Computed values

At the PET-MAD-S 1.6 (machine-learned potential) level, AlGaN$_2$ (11$\bar{2}$0) [No. 156] (7.9 Å film) shows a surface energy σ of 2.18 J/m^2.
At the LDA (VWN) level, Janus SnSSe shows a calculated bandgap of 0.58 eV. In the lab, SnSSe (alloy, P-3m1) shows a band gap of 1.59 eV (nanostructure, diffuse reflectance).
At the DFT-LDA level, a neutral Ge-on-Se antisite (site 4 of 4) in a sheet of GeSb2Se4 (28-atom cell, from the pure elements) (remark: doubtful: it includes the strain energy of another functional's geometry) shows a formation energy E$_f$ of 1.48 eV.
At the r2SCAN meta-GGA level, a 2D form of Al$_2$TeSe shows a calculated bandgap of 2.01 eV.
At the r2SCAN meta-GGA level, a two-dimensional crystal of monoclinic Mo4ReS10 [Cm, monoclinic] (2 layers) shows a N(E) within ~0.2 eV of E$_F$ of 0.362 states/eV per atom.
At the DFT (PBEsol) level, Si$_7$C [No. 215] shows a cell volume per atom of 17.2 Å^3/atom.
At the PET-OMAD-S (machine-learned potential) level, HfZrSi$_2$ (1 0 0) [No. 31] (7.5 Å film) shows a surface energy σ of 2.00 J/m^2.
According to HSE06 hybrid DFT, Li$_2$PdH$_4$ [No. 139] has a calculated bandgap of 2.42 eV.
At the DFT-LDA level, Cl replacing Se (next to 3 W) in WTaSe$_2$Te$_2$ [No. 156] (1 in 8) (remark: doubtful: it includes the strain energy of another functional's geometry) shows a substitution energy of 0.15 eV.
At the HSE06@PBE level, HfSnO4 [P21/m] shows a calculated max. energy gap near E$_F$ of 4.518 eV and a calculated gap between the highest occupied and lowest unoccupied levels of 4.518 eV.
At the PET-OMat-S (machine-learned potential) level, a neutral missing Ge atom (site 2 of 2) in HfZrGe$_2$O$_8$ [No. 82] (24-atom cell, from the pure elements) shows a formation energy E$_f$ of 10.46 eV.
According to DFT (PBE), a neutral Al vacancy in Ti4Al2CN [P-3m1] (32-atom cell, from the pure elements) has a formation energy E$_f$ of 3.01 eV.
At the SevenNet-l3i5 (machine-learned potential) level, Se replacing Cl in Cu$_3$TeS$_3$Cl [No. 160] (under +0.8% of biaxial strain in the (0001) plane, 1 in 4) shows a substitution energy of 1.03 eV.
According to PBE+D3, In$_2$Ga$_2$SbP$_3$ [No. 35] has a ΔE$_f$ of -0.22 eV per atom.
According to r²SCAN+rVV10, Bi replacing Sn (site 4 of 4) in Sn$_4$S$_7$Se [No. 6] (1 in 8) (remark: doubtful: it includes the strain energy of another functional's geometry) has a substitution energy of 1.44 eV.
At the r2SCAN meta-GGA level, Li$_5$Sn$_2$ (0001) [No. 166] (13.2 Å film) shows a workfunction of 3.52 eV.
According to DFT (PBEsol), a 2D form of AlGaSeS (remark: doubtful: it includes the strain energy of another functional's geometry) has a mixing energy relative to isostructural Al$_2$SeS and Ga$_2$SeS sheets of -16.75 meV atom⁻¹.
According to rev-vdW-DF2, epsilon-FeSi (0 0 1) [No. 198] (6.7 Å film) (remark: doubtful) has a workfunction of 4.82 eV.
According to DFT (PBE), the (1 0 1) facet of sellaite (MgF$_2$) (7.7 Å film) has an ionization potential (IP) of 8.32 eV.
According to MACE-MPA-0 (machine-learned potential), Sn$_3$Ge$_4$SiC$_2$ [No. 8] has an isotropic shear modulus μ (Hill approximation) of 28.48 GPa, a polycrystalline Young's modulus (Hill) of 75.51 GPa, a maximum zone-centre vibrational frequency of the computational cell of 471.4 cm-1, a mixing energy relative to Sn$_3$Ge$_4$Si$_3$ and Sn$_3$Ge$_4$C$_3$ in the Cm structure of 24.25 meV atom⁻¹, a Voigt-Reuss-Hill Poisson ratio ν$_{VRH}$ of 0.326 and a hardness (Vickers, empirical estimate) of 4.300 GPa.
At the r²SCAN+rVV10 level, the (100) surface of MoRuAl4 [Cmmm] (6.8 Å film) shows a N(E) within ~0.2 eV of E$_F$ of 0.707 states/eV per atom.
According to RPBE, the (11-20) surface of RuRh [P-6m2] (6.7 Å film) (remark: doubtful: it includes the strain energy of another functional's geometry) has a surface energy σ of 2.61 J/m^2.
According to DFT (PBE), Pt replacing Ru in MgRuSn$_4$ [No. 140] (1 in 4) has a substitution energy of 0.09 eV.
According to r2SCAN meta-GGA, a sheet of Mo4TeSe7 (remark: doubtful) has an ionization potential (IP) of 5.60 eV.
According to DFT (PBE), TiVC$_2$ (10$\bar{1}$0) [No. 166] (5.2 Å film) has a workfunction of 4.08 eV.
At the DFT (PBE) level, CuPt-ordered GaAlAs$_2$ (11$\bar{2}$0) (6.1 Å film) shows an electron affinity of 4.84 eV.
At the DFT (PBEsol) level, a (101) surface slab of BaZn$_2$As$_2$ (about 12 Å thick (on the ordered crystal's own axes), with Bi for the outermost As) shows a workfunction of 3.71 eV.
At the DFT (PBEsol) level, Cd$_4$Te$_3$S [No. 215] shows a maximum zone-centre vibrational frequency of the computational cell of 240.6 cm-1.
At the PBE+SOC level, a sheet of NbMoS2Se2 (remark: doubtful) shows a workfunction of 5.64 eV.
According to DFT (PBEsol), a neutral In-on-As antisite defect in InAs (32-atom cell) (remark: doubtful: the moment doesn't fit the electron count, so bands are partly filled on this k-mesh) has a cell spin magnetic moment of 0.962 μ_B and a largest atomic spin magnetic moment of 0.242 μ_B.
According to PET-MAD-S 1.6 (machine-learned potential), HfTi2N3 [I4/mmm] (remark: without LO-TO splitting) has an ω$_{max}$(Γ) of 577 cm-1.
At the DFT-LDA level, Cl replacing Se (6-fold site) in Pb$_3$GeTeSe$_3$ [No. 8] (8.33% Cl) shows a calculated gap between the highest occupied and lowest unoccupied levels of 0.000 eV.